Simulation summary

ZrO2 (space group Pca2_1) by DFT (PBE) -> calculated band gap 3.9 eV [observed: ZrO2 (phase not stated): band gap 5.8 eV]
Co2Ni4P3 (space group Amm2) by DFT (PBE) -> calculated band gap 0.0 eV
ScVAl2 (space group Pmmm), (1 1 0) surface, thickness t = 9.1 Å by DFT (PBE) -> calculated band gap 0.0 eV
In6Se5S (space group Cm) by PBE+D3(BJ) -> calculated band gap 0.4 eV
HfTiN2 (space group P-6m2), (11-20) surface, 7.5 Å film by DFT-LDA -> calculated band gap 0.0 eV
PbBrI (space group R3m), two-dimensional crystal, 1-layer by HSE06@PBE -> calculated band gap 3.5 eV
TaNbC2 (space group C2/m), (1 0 0) surface, thickness t = 4.4 Å by RPBE -> calculated band gap 0.0 eV
TiS2 (space group P-3m1) by LDA (VWN) -> calculated band gap 0.0 eV [observed: optical gap 0.7 eV (C6, 298 K, Ti1+xS2, x near 0)]
hcp Zr, (11-20) surface, thickness t = 6.4 Å by PBEsol+SOC -> calculated band gap 0.0 eV [observed: bulk Zr (hexagonal, P63/mmc): band gap 0 eV (a metal, no gap)]
TiWO5 (space group Pmn21) by DFT (PBE) -> calculated band gap 1.2 eV
Ga3PAs2 (space group Imm2), (1 0 0) surface, thickness t = 4.0 Å by DFT (PBE) -> calculated band gap 1.7 eV
In6S7 (space group P2_1/m) by HSE06 hybrid DFT -> calculated band gap 0.6 eV [observed: band gap 0.64 eV (single crystal, electrical conductivity and Hall coefficient against temperature)]
WMoS4 (space group Cm), two-dimensional crystal, N = 2 layers by HSE06@PBE -> calculated band gap 1.8 eV [observed: WMoS4 (alloy, P63/mmc): band gap 2.2 eV (1 layer, 300 K, scanning tunnelling spectroscopy)]
AgAlTe2 (space group P3m1), (11-20) surface, thickness t = 4.4 Å by DFT (PBEsol) -> calculated band gap 2.3 eV [observed: bulk AgAlTe2 (chalcopyrite, I-42d): band gap 2.35 eV]
3R-WS2 (space group R3m), two-dimensional crystal, 1-layer by PBE0@PBE -> calculated band gap 3.1 eV [observed: WS2 (R3m): optical gap 1.95 eV (film, 1 layer, 295 K, micro-photoluminescence peak)]
In2AlAs3 (space group I-4m2), (1 0 0) surface, thickness t = 4.3 Å by DFT (PBE) -> calculated band gap 1.5 eV
CaPd2Si2 (space group I4/mmm), (1 0 0) surface, thickness t = 8.3 Å by DFT-LDA -> calculated band gap 0.0 eV
ReMo3S3Se2Te3 (space group Cm) by r2SCAN+D3(BJ)-ATM -> calculated band gap 0.0 eV
Sn2BiNbO6 (space group R3) by HSE06@PBE -> calculated band gap 2.8 eV
GeBi2Te4 (space group R-3m), two-dimensional crystal, 1-layer by rev-vdW-DF2 -> calculated band gap 1.0 eV [observed: bulk GeBi2Te4 (R-3m): band gap 0.18 eV]
rock salt InN by HSE06 hybrid DFT -> calculated band gap 1.0 eV [observed: InN (phase not stated): band gap 0.7 eV (approximate, revised value)]
rutile GeO2 (space group P4_2/mnm) by PBE+D3(BJ) -> calculated band gap 1.4 eV [observed: band gap 4.68 eV (rutile)]
HgZn5S4Se2 (space group Cm) by HSE06+D3(BJ)-ATM -> calculated band gap 1.9 eV
TiNbCu4 (space group Amm2) by DFT (PBEsol) -> calculated band gap 0.0 eV